Ge1 Hf1 O8 Zr2 (Pmm2) was studied in DFT-r2SCAN (remark: doubtful: it includes the strain energy of another functional's geometry), where its ΔE<sub>f</sub> equals -3.08 eV per atom.

Within SevenNet-l3i5 (machine-learned potential), C5 Hf1 Si4 (I-4) is found to have an average volume per atom of 11.3 Å^3/atom.

Within DFT-PBEsol, Ag2 Mn1 Sn1 (Fm-3m) is found to have a maximum local spin moment of 3.855 Bohr magnetons.

Al6 Cu1 Mo1 Ru1 (I4mm) was studied in DFT-r2SCAN, where its density of states within about 0.2 eV of the Fermi energy equals 0.386 states/eV per atom.

A 2D form of Ca1 I8 Pb3 (under an in-plane biaxial strain of +0.75%) was studied in r2SCAN+rVV10 (remark: without LO-TO splitting), where its top zone-centre optical mode equals 177 cm-1.

MgZnO2 (Pmm2) (P-4m2 order) was studied in HSE06@PBE, where its calculated VBM–CBM gap equals 3.74 eV. Measurements on Mg0.5Zn0.5O (alloy) find a band gap of 4.5 eV (film, metastable solid solution).

A 2D form of Sn1 Te4 Zr1 (under an in-plane biaxial strain of +0.8%) was studied in DFT-PBEsol (remark: doubtful), where its density of states within about 0.2 eV of the Fermi energy equals 0.327 states/eV per atom.

Within DFT-r2SCAN, Nb1 P1 (F-43m) (remark: doubtful: it includes the strain energy of another functional's geometry) is found to have an energy per atom referenced to the I41md structure of 936.0 meV per atom.

Ag1 In2 K1 S4 (I-4) was studied in DFT (LDA), where its harmonic mean of the directional hole effective masses equals 2.337 m₀.

Within DFT-PBE, Al2 C1 S1 (R3m) (uniaxial [1-100] strain of +1%, laterally clamped) is found to have an energy difference ΔE with respect to the unstrained lattice of 0.871 meV per atom and a uniaxial normal stress (compression negative) of 2.130 GPa.

rock-salt InN (constrained to the HfN lattice) was studied in MACE-MPA-0 (machine-learned potential), where its G<sub>VRH</sub> equals 135.3 GPa, its VRH Young's modulus equals 353.6 GPa, its C<sub>11</sub> equals 496.5 GPa, its C<sub>12</sub> equals 209.1 GPa, its C<sub>44</sub> equals 129.9 GPa and its Poisson's ratio (Voigt–Reuss–Hill average) equals 0.307.

Al2 As7 Ga6 N1 (P3m1) was studied in MACE-MPA-0 (machine-learned potential), where its C<sub>44</sub> equals 28.41 GPa, its Poisson's ratio (Voigt–Reuss–Hill average) equals 0.331, its empirically estimated Vickers hardness equals 4.219 GPa, its longitudinal wave velocity of the polycrystalline aggregate equals 4.823 km/s, its polycrystalline transverse sound velocity equals 2.426 km/s and its Debye characteristic temperature from elastic data equals 288.6 K.

Within DFT-r2SCAN, Bi2Sb2S3Se3 (R3m) (at 1 GPa) is found to have an electron effective mass of 0.20 m₀.

Within DFT-PBE, ordered Mg<sub>0.5</sub>Cd<sub>0.5</sub>SnO<sub>3</sub> (R3) (P = 16 GPa) is found to have a min. optical phonon freq. at Γ (imag. as negative) of 123.3 cm-1, an average high-frequency dielectric constant of 4.218, a static refractive index n(0) averaged over directions of 2.054 and a refractive index difference n<sub>e</sub> − n<sub>o</sub> of -0.099.

Nb1 O6 Pb1 Sr2 (P4/mmm) was studied in DFT-PBEsol, where its average volume per atom equals 14.6 Å^3/atom.

Within DFT-PBE, Ge1 O6 Si2 (C2) (biaxially strained by +0.5% in the (001) plane) is found to have a calculated VBM–CBM gap of 4.54 eV.

O4 Si1 Zr1 (Cmmm) was studied in DFT (LDA), where its ΔE<sub>f</sub> equals -3.20 eV per atom. Measurements on O4 Si1 Zr1 (I41/amd) find a formation enthalpy of -2024 kJ/mol (298 K, NIST-JANAF thermochemical tables).

Ga1 La1 O3 (C2/m) was studied in DFT-PBEsol, where its volumetric mass density equals 5.755 g/cc, its mean nearest-neighbour distance equals 2.009 Å, its unit-cell edge length a equals 13.23 Å, its unit-cell edge length b equals 3.835 Å, its cell length c equals 5.840 Å and its cell angle beta (conventional cell) equals 90.75 °. Experiment gives Ga1 La1 O3 (perovskite, Pnma) a density of 7.208 g/cm³ (from unit-cell volume).

BaPdS2 (Imma) was studied in TPSS, where its calculated minimum direct band gap equals 0.662 eV.

Within MACE-MPA-0 (machine-learned potential), ordered PbZr<sub>0.5</sub>Ti<sub>0.5</sub>O<sub>3</sub> (P4/mmm) (relaxed from Cmmm) is found to have an energy per atom referenced to the P4/mmm structure of 0.00 meV per atom.

Within DFT-PBEsol, Al3 As2 B1 Sb2 (Amm2) is found to have a bulk modulus of 67 GPa.

Hf1 N8 Si5 (R-3m) was studied in SevenNet-l3i5+D3(BJ) (machine-learned potential) (remark: without LO-TO splitting), where its top zone-centre optical mode equals 942 cm-1.

Within DFT-PBEsol, CdMgS2 (R3m) is found to have a calculated minimum direct band gap of 1.695 eV.

Within PBE0@PBE, paraelectric LiNbO<sub>3</sub> (R-3c) is found to have a calculated minimum direct band gap of 5.327 eV. Measurements on LiNbO3 (R3c) find a smallest direct gap of 4.12 eV (optical absorption).